Computed values

| Compound | Symmetry | Theory | Result | observed |
|---|---|---|---|---|
| LiInPaCl6 | P-31c | r2SCAN+rVV10 | distance to the next valence band of its spin 0.00 eV; distance to the valence top of the other spin 1.31 eV | - |
| K2NaHTe | P4/mmm | r2SCAN+rVV10 | quadrupole coupling size (Na) 2.36 MHz; highest NQR line (Na) 1.18 MHz; field gradient Vzz (H) -0.03 ×10²¹ V/m²; field gradient's asymmetry (H) 0.00; quadrupole coupling size (H) 0.0021 MHz; highest NQR line (H) 0.0015 MHz | - |
| RhPSe | Pca21 | r2SCAN + spin-orbit coupling | valence spin splitting 54 meV; conduction spin splitting 27 meV | - |
| Ga2Ni9Te | P4/mmm | r²SCAN | net moment 0.2 μB per atom | - |
| Ba2GeS4 | P21/m | r2SCAN+rVV10 | volume 27 Å³ per atom | Ba2GeS4 (Pnma): volume = 26.92 Å³/atom (diffraction) |
| Ir5RhLa8 | I-4 | r²SCAN | shear modulus 18.9 GPa; Young's modulus 52.1 GPa; Poisson ratio 0.38; density 9.94 g/cm³; hydrostatic bulk modulus 70.2 GPa; universal anisotropy index 0.71 | - |
| InKFr2Cl6 | Fm-3m | r2SCAN+rVV10 | energy of formation -2.0 eV per atom | - |
| BiBaBS4 | P21/m | r²SCAN | electron mass (along b) 0.30 m_e; electron mass (at 3° from [101]) 1.0 m_e; electron mass (at 19° from [10−1]) 2.9 m_e | - |
| Co4TaB2 | Cmmm | r²SCAN | resistivity times mean free path along worst axis 15.7 ×10⁻¹⁶ Ω m²; spin polarisation of current 52 % | - |
| HfTe3 | Cmcm | r2SCAN+rVV10 | colour CIELAB (L*) 67; colour CIELAB (a*) 0.00; colour CIELAB (b*) 7; colour CIELAB (C*) 7 | - |
| NpLi3S3 | R-3 | r2SCAN shifted to the HSE06 gap | calculated onset above band gap 0.07 eV; onset of direct absorption at 10 per μm 2.67 eV; direct absorption at 589 nm 0.00 per μm; efficiency of an ideal solar cell 0.5 μm thick by direct absorption 9.9 % | - |
| Eu2CoB2O6 | C2/m | r2SCAN+U | nearest neighbours (B–O) 1.37 Å; nearest neighbours (Co–O) 2.11 Å; nearest neighbours (Eu–O) 2.55 Å | - |
| C8H20Cl3NPd | C2/m | HSE06 | calculated band gap 3.4 eV | - |
| NH4ZrF5·H2O | P21/c | r2SCAN+rVV10 | volume 9 Å³ per atom | volume = 9.54 Å³/atom (diffraction) |
| C8H12FN7O3 | P-1 | HSE06 | calculated least direct gap 4.14 eV; calculated band gap with spin-orbit coupling 4.08 eV | - |
| Au4Ba3Sb4 | C2/m | r2SCAN+rVV10 | mean Bader charge (Ba) 1.33 e; mean Bader charge (Au) -0.75 e; mean Bader charge (Sb) -0.25 e | - |
| Y4PTe3 | Cmmm | r2SCAN+rVV10 | states at the Fermi level per eV per atom of its element (Y 4d) 0.67; states at the Fermi level per eV per atom of its element (P 3p) 0.042; states at the Fermi level per eV per atom of its element (Te 5s) 0.004; states at the Fermi level per eV per atom of its element (Te 5p) 0.074 | - |
| TcTa | Pm-3m | r²SCAN | absorption of a small sphere in water (400 to 700 nm) 6.8 μm²/μm³; absorption of a small sphere in water (700 to 1350 nm) 2.7 μm²/μm³ | - |
| C4H8Cl3NO | Cc | r2SCAN+rVV10 | mean Bader charge (C) 0.63 e; mean Bader charge (H) 0.08 e; mean Bader charge (O) -1.25 e; mean Bader charge (N) -1.31 e; mean Bader charge (Cl) -0.19 e | - |
| LiEuLuS3 | C2/m | HSE06 | calculated band gap 0.9 eV | - |
| In2Mg5Si2 | Cmce | r²SCAN | energy of formation -0.1 eV per atom | - |
| RuCrP2 | Cmc21 | r²SCAN | log moment slope with log volume 1.81; hydrostatic bulk modulus 141 GPa | - |
| In4Mg2CaSr | R-3m | r²SCAN | interband ε2 (0.5 eV) 41; interband ε2 (0.75 eV) 30; interband ε2 (1 eV) 49; interband ε2 (1.25 eV) 46; interband ε2 (1.5 eV) 32; interband ε2 (2 eV) 25 | - |
| MnAc2BaS5 | I4/mcm | r2SCAN+rVV10 | quadrupole coupling size (Mn) 24.0 MHz; highest NQR line (Mn) 7.19 MHz; field gradient Vzz (Ac) -11.4 ×10²¹ V/m²; field gradient's asymmetry (Ac) 0.27 | - |